CuAlTe2 [Pm], external pressure of 2 GPa
functional: rev-vdW-DF2+U
remark: doubtful; without LO-TO splitting
highest zone-center phonon frequency: 350 cm⁻¹

Hf2V3Pt [R-3m], under uniaxial strain of +0.75% in the [0001] direction
functional: PET-OMAD-S (machine-learned potential)
remark: without LO-TO splitting
highest zone-center phonon frequency: 312 cm⁻¹

LaHg3Al [I4mm], on the lattice of LaZn3Al
functional: HSE06
remark: without LO-TO splitting
highest zone-center phonon frequency: 410 cm⁻¹

Au6BSn2 [Fm-3m]
functional: PET-OMat-S (machine-learned potential)
remark: without LO-TO splitting
highest zone-center phonon frequency: 401 cm⁻¹

CoPdAg2In [P3m1]
functional: PBEsol
remark: without LO-TO splitting
highest zone-center phonon frequency: 216 cm⁻¹

chalcopyrite CdSiP2
functional: PBEsol
remark: without LO-TO splitting
highest zone-center phonon frequency: 476 cm⁻¹

NbPd2 [Immm], at 6 GPa
functional: HSE06
remark: without LO-TO splitting
highest zone-center phonon frequency: 210 cm⁻¹

CdZn2SSe2 [Cm], under uniaxial strain of +3% in the [100] direction
functional: PBEsol
remark: without LO-TO splitting
highest zone-center phonon frequency: 288 cm⁻¹

CIN [R3m], external pressure of 1 GPa
functional: r2SCAN+D3(BJ)
remark: without LO-TO splitting
highest zone-center phonon frequency: 2221 cm⁻¹
experimental value: CIN (R3m) at ambient pressure: highest zone-centre phonon 2172 cm⁻¹ (78 K, Raman)

AgCu2SbTe4 [I-42m]
functional: r2SCAN
remark: without LO-TO splitting
highest zone-center phonon frequency: 172 cm⁻¹

CsHg2GaSe4 [I222]
functional: PBEsol
remark: without LO-TO splitting
highest zone-center phonon frequency: 243 cm⁻¹

Pb3SnSe4 [R-3m], (0001)-plane biaxial strain: -3%, cell clamped out of plane
functional: r2SCAN
remark: without LO-TO splitting
highest zone-center phonon frequency: 170 cm⁻¹

La3RuZn2 [P4/mmm]
functional: HISS
remark: without LO-TO splitting
highest zone-center phonon frequency: 143 cm⁻¹

ordered Cs0.25Rb0.25Li0.5Br0.25Cl0.75 [Cm]
functional: HSE06
remark: without LO-TO splitting
highest zone-center phonon frequency: 351 cm⁻¹

Ca2InSbO6 [C2/m], +1.6% biaxial strain in the (100) plane
functional: PBEsol
remark: without LO-TO splitting
highest zone-center phonon frequency: 689 cm⁻¹

InAuSb2 [P-4m2], with the lattice vectors of InGaSb2
functional: r2SCAN
remark: without LO-TO splitting
highest zone-center phonon frequency: 169 cm⁻¹

SbSO [I4/mmm], under uniaxial strain of -1% in the [110] direction
functional: HSE06
remark: without LO-TO splitting
highest zone-center phonon frequency: 540 cm⁻¹

YAuSSe [Cmm2]
functional: HSE06
remark: without LO-TO splitting
highest zone-center phonon frequency: 296 cm⁻¹

BaSrAgBi [F-43m], +4.5% biaxial strain in the (111) plane
functional: PET-OMAD-S (machine-learned potential)
remark: without LO-TO splitting
highest zone-center phonon frequency: 102 cm⁻¹

Sn5GeSi3C3 [Cm], (010)-plane biaxial strain: +1%
functional: PBEsol
remark: without LO-TO splitting
highest zone-center phonon frequency: 560 cm⁻¹

LaSc2Ga3 [P4/mmm], -0.8% biaxial strain in the (001) plane
functional: HSE06
remark: without LO-TO splitting
highest zone-center phonon frequency: 226 cm⁻¹

Cu5Ga [Cmmm], (001)-plane biaxial strain: -1%
functional: PBEsol
remark: without LO-TO splitting
highest zone-center phonon frequency: 241 cm⁻¹

CuTaAl6 [P4/mmm]
functional: EAM (force field)
remark: without LO-TO splitting
highest zone-center phonon frequency: 294 cm⁻¹

TaNb5As2P4 [Imm2], (001)-plane biaxial strain: -3%
functional: PET-OMAD-S (machine-learned potential)
remark: without LO-TO splitting
highest zone-center phonon frequency: 398 cm⁻¹